CuAgB₂S₂Se₂ (C2) by HSE06 → calculated band-gap energy 2.64 eV
InAl₂PAs₂ (P3m1), under uniaxial strain of +2% in the [0001] direction, other dimensions fixed by HSE06 → calculated band-gap energy 1.56 eV
Hf₂Mo₂CN₂ (Imm2), cell parameters taken from Hf₂Nb₂CN₂ by HISS → calculated band-gap energy 0.00 eV
P₂Te₃ (C2/m) by mBEEF (remark: doubtful: the gap is so narrow that the bands may be crossed or inverted) → calculated band-gap energy 0.10 eV
tetraarsenic triselenide (As₄Se₃) (R3̄m) by BEEF-vdW → calculated band-gap energy 0.00 eV
TiZrSb (I4/mmm) by HSEsol → calculated band-gap energy 0.00 eV
Ti₂Ge (P6̄2m) by r²SCAN → calculated band-gap energy 0.00 eV
GaAlN₂ (P4/mmm) by WC → calculated band-gap energy 1.01 eV
Sn₃Ge₃Se₂Te₄ (Cm), at 3 GPa by PBE0 → calculated band-gap energy 0.77 eV
silver aluminium oxide (AgAlO₂) (I4̄2d) by HISS → calculated band-gap energy 3.21 eV; vs lab value: AgAlO2 (Pna21): band gap = 2.8 eV (powder)
Ca2MgO3 (P-3m1) by WC → calculated band-gap energy 3.97 eV
MgZrN₂ (R3̄m) by GW (G₀W₀@r²SCAN) → calculated band-gap energy 1.86 eV
CaCuMgSi₂ (I4̄m2), cell parameters taken from CaAgMgSi₂ by r²SCAN → calculated band-gap energy 0.00 eV
full-Heusler TiCo₂Si by PBEsol+SOC → calculated band-gap energy 0.00 eV
L12 TaCo3 (Pm-3m), +1.5% biaxial strain in the (001) plane, other dimensions held by PBEsol → calculated band-gap energy 0.00 eV
ZrSi₂C₃ (Imm2), cell parameters taken from TiSi₂C₃ by HSE06 → calculated band-gap energy 1.03 eV